* CdHgSeTe [Pm]: PBEsol mean atomic volume 31.3 Å³ per atom
* ZnIn3AsS4 [P1]: r²SCAN directional harmonic mean hole mass ⟨1/mh*⟩⁻¹ 0.453 m_e
* ferroelectric lithium metaniobate [R3c]: r²SCAN mean atomic volume 10.6 Å³ per atom [experiment: volume 10.62 Å³/atom (diffraction)]
* Sr2AgSn3 [Cm]: HSE06 formation energy per atom -0.50 eV per atom
* YTiPt₄Al₂ [P-6m2], constrained to the YScPt₄Al₂ lattice: r²SCAN phonon-induced electrical resistivity parallel to the basal plane at room temperature 25.78 μΩ cm, phonon-induced electrical resistivity in the c direction at room temperature 80.09 μΩ cm, electron-phonon coupling parameter 0.422, electron MFP at room temperature 5.032 nm
* barium metastannate (BaSnO₃) [Imma]: vdW-DF-cx mean atomic volume 14.1 Å³ per atom [experiment: BaSnO3 (Pm-3m): volume 13.87 Å³/atom (diffraction)]
* CdY₃N [Pmmm]: r²SCAN ρ_calc 5.742 g/cc, mean NN distance 2.601 Å, a-axis length 3.516 Å, unit-cell edge length b 4.749 Å, c lattice constant 6.809 Å, Cd-site bond length averaged over the 12 nearest neighbours 3.436 Å
* SnO [Pca21], at 4 GPa: r2SCAN+rVV10 (remark: doubtful: the cell's symmetry or starting geometry may have kept it from a lower structure) calculated lowest direct band-gap energy E_dir 1.864 eV [experiment: SnO (P4/nmm) at ambient pressure: smallest direct gap 2.27 eV]
* Hf₃C₂ [R-3m]: PBEsol formation energy per atom -0.84 eV per atom
* Bi₂STeBr₂ [P3m1]: HSE06+D3 calculated electronic band gap 1.55 eV
* Fe₃Cu₄Ga [P4/mmm]: SevenNet-0 (machine-learned potential) Voigt–Reuss–Hill shear modulus 53.90 GPa, Young's modulus E in the Hill approximation 144.8 GPa, elastic constant C11 200.2 GPa, elastic constant C12 162.1 GPa, elastic constant C13 107.8 GPa, elastic constant C33 227.5 GPa
* Y₂Ag₄Ga₃Si [Amm2]: r²SCAN DOS within ~0.4 eV of EF 0.376 states/eV per atom, maximum phonon frequency at Γ (simulation cell) 369.2 cm⁻¹, formation energy referenced to the I4/mmm phases of YAg₂Si₂ and YAg₂Ga₂ -6.305 meV per atom
* RbLiZnF6 [P312], -1.5% uniaxial strain along [0001]: PBEsol (remark: doubtful: the average over energy may be far from the value at the Fermi level itself, and can even change the other way) DOS within ~0.2 eV of EF 1.251 states/eV per atom
* InAl₂N₃ [P-3m1], -0.8% [11-20] uniaxial strain: r²SCAN average transverse strain 0.181 %
* Ba₂MgCu [R3m], constrained to the Ba₂MgPd lattice: SG4 DOS within ~0.2 eV of EF 0.866 states/eV per atom, average electron speed at the Fermi level 3.656 10⁵ m/s
* Pb₃SnO₆ [R-3]: PBEsol0 lowest zone-center optical phonon frequency (negative if imaginary) 67.34 cm⁻¹
* In₃GaAlSb₅ [Cm]: PBE0 calculated lowest direct band-gap energy E_dir 1.242 eV
* InRuAs [P-62m], constrained to the MgRuAs lattice: N12-SX calculated electronic band gap 0.00 eV
* GaAlIn₂PAs₃ [Pmm2]: LDA mean atomic volume 24.3 Å³ per atom
* HgZn₄STe₄ [R3m], -0.5% [1-100] uniaxial strain: PET-MAD-S 1.6 (machine-learned potential) ΔE vs. the undeformed cell 0.071 meV per atom, σ_uniaxial (tensile > 0) -0.232 GPa
* LiCu₃TiTe₄ [P-43m], +4.5% biaxial (111) strain at constant perpendicular cell length: r²SCAN ΔE vs. the undeformed cell 26.50 meV per atom, ⟨σ∥⟩ (tension positive) 3.399 GPa
* Pb₄CGe₃ [P-4m2], (001) biaxial strain, ε = +1.5%: LDA DOS within ~0.2 eV of EF 0.264 states/eV per atom
* Ba₂SnS₄ [Ama2]: r²SCAN mean atomic volume 30.7 Å³ per atom [experiment: Ba2SnS4 (Pna21): volume 29.54 Å³/atom (diffraction)]
* LaNiZnGa₂ [I-4m2]: OFR2 DOS within ~0.2 eV of EF 0.745 states/eV per atom
* BiSeO [I4/mmm], +2% uniaxial strain along [001]: r²SCAN (remark: without LO-TO splitting) highest Γ-point phonon frequency 397 cm⁻¹
* GeHf₃O₈ [P2/m]: PBEsol (remark: without LO-TO splitting) highest Γ-point phonon frequency 799 cm⁻¹
* HfZr₂As₄ [I-42d]: PBEsol longitudinal wave speed cL in a polycrystal 5.144 km/s, shear sound speed (polycrystalline) 2.901 km/s, θD^el 362.1 K
* CsRbBr₄ [C2/m]: r2SCAN+SOC (remark: doubtful) me* 1.11 m_e
* LaMo2Si2C [P4/mmm]: r²SCAN phonon-induced electrical resistivity parallel to the basal plane at room temperature 49.71 μΩ cm, phonon-induced electrical resistivity in the c direction at room temperature 55.10 μΩ cm, electron-phonon coupling parameter 0.644, electron MFP at room temperature 3.648 nm
* Mn₆InGaC₂ [Fm-3m], under uniaxial strain of +2% in the [001] direction, other dimensions fixed: AM05 DOS within ~0.2 eV of EF 0.975 states/eV per atom, spin polarization ratio near the Fermi energy -12.65 %, largest atomic spin magnetic moment 2.898 μ_B
* VCo₂Zn [Fm-3m]: PET-OMat-S (machine-learned potential) mean atomic volume 11.7 Å³ per atom
* B3 beryllium selenide, P = 5 GPa: PBEsol ⟨ε∞⟩ 6.204, static refractive index n(0) averaged over directions 2.491, optical birefringence (extraordinary minus ordinary) 0.000 [experiment: BeSe (F-43m) at ambient pressure: electronic permittivity 6.1]